Computed values

Within DFT-PBEsol, Ag2CoGeSe4 (Pmn21) (AFM ↑↓↑↓) is found to have a calculated band-gap energy of 0.00 eV.

ZrTi3O8 (Pm) was studied in DD-RSH-CAM, where its calculated band-gap energy equals 5.21 eV.

Within DFT-HSE06, V3Rh2 (C2/c) is found to have a calculated band-gap energy of 0.00 eV.

β-InSe (P63/mmc) was studied in evGW0@PBEsol, where its calculated band-gap energy equals 1.27 eV. Measurements on InSe (P63/mmc) find a band gap of 1.34 eV (as the energy of the lowest free exciton, at 17 K, by optical absorption, on a single crystal).

Mn3Pt (Pm-3m) was studied in WC (remark: not the ground state), where its calculated band-gap energy equals 0.00 eV. Experimentally, Mn3Pt (cubic L1_2, Pm-3m) has a band gap of 0 eV (metallic, no gap).

C3Br3N3 (C2/c) was studied in rVV10, where its calculated band-gap energy equals 3.18 eV.

Within DFT (LDA), YScTi2V2Ir4 (C222) (-3% isotropic strain within the (001) plane) is found to have a calculated band-gap energy of 0.00 eV.

Within rev-vdW-DF2, Zr3TiNb2Ge4 (Amm2) is found to have a calculated band-gap energy of 0.00 eV.

stibnite Sb2S3 was studied in CAM-B3LYP, where its calculated band-gap energy equals 4.22 eV. Experiment gives it a band gap of 1.7 eV (antimonite).

Within DFT-HSE06, InN (F-43m) is found to have a calculated band-gap energy of 0.48 eV. In experiments on InN (F-43m), the band gap is 0.61 eV (zincblende, direct).

Within mBEEF, K2CeF6 (P-62m) is found to have a calculated band-gap energy of 2.48 eV.

CaSnS2 (Fd-3m) was studied in r2SCANh, where its calculated band-gap energy equals 2.43 eV.

Within HISS, Ni3FePt4 (P4/mmm) is found to have a calculated band-gap energy of 0.00 eV.

AgCu2Sn4 (C2/m) was studied in HISS, where its calculated band-gap energy equals 0.00 eV.

Within B3LYP, YTlSeTe (P-6m2) is found to have a calculated band-gap energy of 2.04 eV.

Within DFT-PBEsol, BaLa2CdS5 (I4/mcm) (on the lattice of BaLa2ZnS5) is found to have a calculated band-gap energy of 1.00 eV.